PBE predicts that ordered In<sub>0.5</sub>Al<sub>0.5</sub>Sb [Cm, no. 8] has an average distance from the Al site to its 5 nearest neighbors of 2.887 angstrom. PBEsol gives BaSrSi4 [I-4m2] (-0.75% biaxial strain in the (001) plane) a density of states N(E) averaged over approximately E<sub>F</sub> ± 0.2 eV of 0.286 states/eV per atom, an energy difference ΔE with respect to the unstrained lattice of 0.935 meV/atom and an avg. in-plane stress (+ = tension) of -0.861 GPa. r2SCAN predicts that Au<sub>2</sub>CrF<sub>6</sub> [P4<sub>2</sub>/mnm, no. 136] has a total magnetic moment per atom of 0.34 μB/atom. PET-MAD-S 1.6+D3(BJ) (machine-learned potential) predicts that InAlO<sub>3</sub> [R3c, no. 161] ((11-20) in-plane biaxial strain of +1.5%) has an energy difference ΔE with respect to the unstrained lattice of 4.876 meV/atom and an avg. in-plane stress (+ = tension) of 5.041 GPa. optB88-vdW gives 1T-TiSSe [P3m1] a total DOS at the Fermi energy of 0.188 states/eV per atom and a Fermi velocity averaged over the Fermi surface of 2.836 10⁵ m/s. GW (G₀W₀@PBE) predicts that monoclinic sodium azide (at 6 gigapascals) has a theoretical lowest direct band-gap energy E<sub>dir</sub> of 8.086 eV. PBE gives Ga2H3P3O9 [P63/m] a ρ of 2.999 g/cc, a nearest-neighbor distance averaged over all atoms of 1.538 angstrom, a unit cell dimension a of 8.120 angstrom, a c of 7.356 angstrom and an average distance from the Ga site to its 6 nearest neighbors of 1.999 angstrom. In experiments on it, a = 7.914, c = 7.241 Å (diffraction). GFN1-xTB (tight binding) gives InAlP2 [P-4m2] (+2% uniaxial strain along [001]) an energy difference ΔE with respect to the unstrained lattice of 1.525 meV/atom and a uniaxial stress (tension positive) of 1.054 GPa. LDA predicts that hafnium oxide (HfO<sub>2</sub>) [Fm-3m, no. 225] (with the lattice vectors of CeO<sub>2</sub>) has a nearest-neighbor distance averaged over all atoms of 2.323 angstrom and an average distance from the Hf site to its 8 nearest neighbors of 2.323 angstrom. revTPSS predicts that ordered CuGa<sub>0.5</sub>Al<sub>0.5</sub>O<sub>2</sub> [P-3m1, no. 164] (+1% [11-20] uniaxial strain) has a theoretical band gap E<sub>g</sub> of 1.33 eV. In experiments on unstrained CuGa0.5Al0.5O2 (alloy, R-3m), the band gap is 2.84 eV (optical absorption). PBE predicts that rhombohedral germanium telluride (-2.4% biaxial (10-10) strain at constant perpendicular cell length) (remark: without LO-TO splitting) has a highest optical phonon frequency at Γ of 159 cm-1. In experiments on unstrained GeTe (rhombohedral ferroelectric, R3m), the highest zone-centre phonon is 127 cm⁻¹ (Raman scattering). PBE predicts that Fe<sub>3</sub>Ge [Pm-3m, no. 221] has a density of states N(E) averaged over approximately E<sub>F</sub> ± 0.2 eV of 0.709 states/eV per atom, a Fermi velocity averaged over the Fermi surface of 2.503 10⁵ m/s, a spin polarization ratio near the Fermi energy of -62.61 % and a largest on-site spin moment of 2.133 μB. When Fe3Ge (Pm-3m) is measured, the ordered moment is 2.2 μB (for Fe, by magnetisation measurements). LDA gives HgZnS2 [P3m1] (-3.6% biaxial strain in the (0001) plane, other dimensions held) (remark: without LO-TO splitting) a highest optical phonon frequency at Γ of 382 cm-1. PBEsol predicts that LaB<sub>2</sub>C<sub>2</sub> [P4/mbm, no. 127] (+0.5% [110] uniaxial strain) has a density of states N(E) averaged over approximately E<sub>F</sub> ± 0.2 eV of 0.195 states/eV per atom, an energy difference ΔE with respect to the unstrained lattice of 0.332 meV/atom and a uniaxial stress (tension positive) of 2.076 GPa. PBEsol predicts that ordered Ti<sub>0.25</sub>Hf<sub>0.75</sub>O<sub>2</sub> [Cmmm, no. 65] has a static dielectric constant ε<sub>0</sub> of 49.2. PET-OMAD-S+D3(BJ) (machine-learned potential) gives Bi<sub>2</sub>SeTe<sub>2</sub> [R3m, no. 160] a stiffness matrix element C44 of 39.64 GPa and an isotropic Poisson ratio (VRH) of 0.284. LDA predicts that SnGa<sub>2</sub>O<sub>4</sub> [Ama2, no. 40] has an atomic volume of 14.4 Å³/atom. PET-OMAD-S (machine-learned potential) predicts that Hf<sub>5</sub>Al<sub>2</sub>C<sub>3</sub> [R-3m, no. 166] has an atomic volume of 15.5 Å³/atom. CHGNet 0.3.0 (machine-learned potential) predicts that MgMnOS [Cm, no. 8] has an atomic volume of 14.3 Å³/atom. PBEsol gives LiZnF<sub>3</sub> [Pnma, no. 62] a B<sub>0</sub> of 81 GPa. MACE-MPA-0 (machine-learned potential) gives SnHf<sub>2</sub>O<sub>6</sub> [C222, no. 21] (remark: without LO-TO splitting) a highest optical phonon frequency at Γ of 870 cm-1. CHGNet 0.3.0 (machine-learned potential) predicts that Lu2ScAlO6 [I4/m] (at 8 GPa) has an atomic volume of 10.6 Å³/atom. EAM (force field) gives FeCoPd<sub>2</sub> [Fm-3m, no. 225] a B<sub>0</sub> of 168 GPa. TASK gives zinc-blende GaAs [F-43m] (+1% biaxial strain in the (110) plane) a hole conductivity effective mass (directional harmonic mean) of 0.149 mₑ. In experiments on unstrained GaAs (F-43m), the hole mass is 0.5 m_e (averaged). GW (G₀W₀@LDA) predicts that cubic perovskite CsHgF<sub>3</sub> [Pm-3m, no. 221] ((001) in-plane biaxial strain of +2.4%) has a theoretical lowest direct band-gap energy E<sub>dir</sub> of 4.763 eV. PBE predicts that KLaSn<sub>2</sub>O<sub>6</sub> [P4/mmm, no. 123] has a heat of formation of -1.93 eV per atom. HSE06 predicts that a freestanding sheet of ZrTe<sub>2</sub>I<sub>2</sub> (with the lattice vectors of ThTe<sub>2</sub>I<sub>2</sub>) has a theoretical lowest direct band-gap energy E<sub>dir</sub> of 1.691 eV. PBEsol gives CoFe [Cmmm, no. 65] (at 2 gigapascals) a longest Fe bond length in the first coordination shell of 2.419 angstrom and a volume strain ε<sub>V</sub> of -0.916 %. HSE06@PBE predicts that CdZn<sub>2</sub>S<sub>2</sub>Se [P3m1, no. 156] ((0001) in-plane biaxial strain of +2.4%) has a theoretical lowest direct band-gap energy E<sub>dir</sub> of 1.687 eV. PBE predicts that Ta<sub>2</sub>CO [P-6m2, no. 187] (at 15 gigapascals) has a density of states N(E) averaged over approximately E<sub>F</sub> ± 0.2 eV of 0.038 states/eV per atom. PBEsol gives lanthanum diantimonide (LaSb<sub>2</sub>) [Cmce, no. 64] (with the lattice vectors of LaBi<sub>2</sub>) (remark: doubtful) a density of states N(E) averaged over approximately E<sub>F</sub> ± 0.4 eV of 0.460 states/eV per atom. optB88-vdW predicts that SnZrS2Se2 [P-3m1] (remark: doubtful: the gap is so narrow that the bands may be crossed or inverted) has a theoretical lowest direct band-gap energy E<sub>dir</sub> of 1.016 eV.